Calculations on fluorite-type SrCl2 with HSE06+D3(BJ)-ATM yield a calculated smallest direct gap of 6.810 eV. When it is measured, the band gap is 7.5 eV.
Calculations on TiHfPbCaO6 (Pm) (6 GPa) with optB88-vdW yield a calculated smallest direct gap of 2.820 eV.
Calculations on Mg6Zn2Te7Se (Imm2) with HSE06@PBE yield a calculated smallest direct gap of 1.148 eV.
With PBEsol, we obtain for an isolated sheet of GeTe (+1.5% in-plane biaxial strain) a calculated smallest direct gap of 0.832 eV.
With HSE06@PBE, we obtain for PtZrS4 (P2/m) a calculated smallest direct gap of 1.727 eV.
With HSE06@PBE, we obtain for ordered GeS0.5Te0.5 (Cm) (under biaxial strain of -2% in the (100) plane) a calculated smallest direct gap of 0.632 eV.
With B3LYP, we obtain for Cs2S (P63/mmc) (cell parameters taken from Cs2Se) a calculated smallest direct gap of 3.435 eV.
Calculations on NiCO3 (R-3c) (+1% biaxial strain in the (0001) plane, other dimensions held) with r2SCAN yield a calculated smallest direct gap of 3.010 eV.
Calculations on KLiTa2O6 (R3) with HSE06@PBE yield a calculated smallest direct gap of 4.670 eV.
Calculations on Bi4NO4Br (C2/m) with HSE06@PBE yield a calculated smallest direct gap of 1.249 eV.
Calculations on La2MgO4 (I4/mmm) with WC yield a calculated smallest direct gap of 2.505 eV.
With PBE0@PBE, we obtain for ordered Mg0.25Cd0.25Zn0.5O (P3m1) (under biaxial strain of +1.5% in the (0001) plane) a calculated smallest direct gap of 2.138 eV.
Calculations on InSc2YN4 (P4mm) (5 GPa) with GW (G0W0@PBE) yield a calculated smallest direct gap of 1.147 eV.
Calculations on ScAlAs2 (P3m1) (at 4 GPa) with PBE yield a calculated smallest direct gap of 1.626 eV.
With HSE06@PBE, we obtain for CuAu-ordered InGaP2 (P-4m2) (+1% biaxial strain in the (001) plane) a calculated smallest direct gap of 1.429 eV. In experiments on unstrained InGaP2 (alloy, F-43m), the band gap is 1.9 eV (295 K).
Calculations on ordered In0.5Ga0.5N (Cm) ([001] axis strained uniaxially by -1.5%) with revPBE+D3(BJ) yield a calculated smallest direct gap of 0.604 eV. In the lab, In0.5Ga0.5N (alloy, wurtzite, P63mc) shows a band gap of 1.75 eV (film, 295 K, optical absorption).
Calculations on BaB2S4 (Cc) (+2.4% biaxial strain in the (100) plane) with HSE06@PBE yield a calculated smallest direct gap of 3.741 eV.
Calculations on ordered W0.5Mo0.5S1.5Se0.5 (P3m1) (under biaxial strain of -1% in the (0001) plane) with GFN1-xTB (tight binding) (remark: doubtful: it relaxed to a cell whose proportions differ from the given one's by over 8%) yield a calculated smallest direct gap of 0.910 eV.
Calculations on ordered Ca0.5Ba0.5SnO3 (P4/mmm) with HSE06@PBE yield a calculated smallest direct gap of 3.724 eV.
Calculations on Zn2MgO3 (Cm) with PBEsol yield a calculated smallest direct gap of 1.264 eV. In experiments on Zn2MgO3 (alloy, P63mc), the band gap is 3.99 eV (film, optical transmission).
With HSE06, we obtain for Al2NP (R3m) ([1-100] axis strained uniaxially by -0.8%) a calculated smallest direct gap of 0.212 eV.
Calculations on BaSrZrTiO6 (F-43m) (+2% biaxial strain in the (001) plane, other dimensions held) with GLLB-SC yield a calculated smallest direct gap of 4.544 eV.
With r2SCAN, we obtain for ordered Cd0.75Zn0.25S (P-43m) (1.5 GPa) a calculated smallest direct gap of 1.781 eV.
With HSE06@PBE, we obtain for a sheet of Sn2PtS4Se2 (-0.8% biaxial strain in its plane) a calculated smallest direct gap of 2.360 eV.
With PBEsol, we obtain for 24R-ZnS (R3m) a calculated smallest direct gap of 2.103 eV. Experimentally, ZnS (zinc blende, F-43m) has a band gap of 3.68 eV (direct, bulk).
With r2SCAN, we obtain for NaBr (Fm-3m) (cell parameters taken from NaCl) a calculated smallest direct gap of 5.719 eV. Measurements on unstrained NaBr (NaCl structure, Fm-3m) find a band gap of 7.5 eV (approximate value).
With HSE06@PBE, we obtain for defect chalcopyrite Ga2ZnS4 ([100] axis strained uniaxially by +1%) a calculated smallest direct gap of 3.435 eV.
Calculations on BaSrHf2O6 (Fm-3m) with PBEsol yield a calculated smallest direct gap of 3.590 eV.
Calculations on ordered Zn3Ga0.5Al1.5O6 (Cm) (under biaxial strain of +1% in the (001) plane) with mBJ yield a calculated smallest direct gap of 3.069 eV.
With HSE06@PBE, we obtain for Na2SiO3 (Cmc21) (+2.4% biaxial strain in the (010) plane, other dimensions held) a calculated smallest direct gap of 5.732 eV.
With HSE06+D3(BJ)-ATM, we obtain for 2H-CuGaO2 (P63/mmc) a calculated smallest direct gap of 3.489 eV. Measurements on CuGaO2 (Pna21) find an optical gap of 1.47 eV (at an unstated temperature, by diffuse reflectance, on a powder).
Calculations on ZrMg2SiO6 (Pmm2) (cell parameters taken from Mg2ZrTiO6) with HSEsol yield a calculated smallest direct gap of 4.476 eV.